LDA gives NbW₂MoSe₈ [Pmm2, #25] a density of states within about 0.4 eV of the Fermi level of 0.264 states/eV per atom.
Experiment gives LaAlO3 (Pm-3m) a volume of 11.08 Å³/atom (diffraction). SevenNet-0 (machine-learned potential) predicts that LaAlO₃ [Imma, #74] has a volume of 11 Å³ per atom.
As measured, WSi2 (P6222) has a = 4.614, c = 6.414 Å (hexagonal) and a density of 10.12 g/cm³ (CrSi2 type (C40), X-ray density). PBE predicts that beta-WSi₂ has a lattice constant a of 4.615 Å, a lattice constant c of 6.646 Å, a density of 9.754 g/cm³, a mean distance to the nearest neighbour of 2.579 Å and a shortest distance between two atoms of 2.573 Å.
PBEsol predicts that SrBaPbF₆ [P3m1, #156] has a volume of 17 Å³ per atom.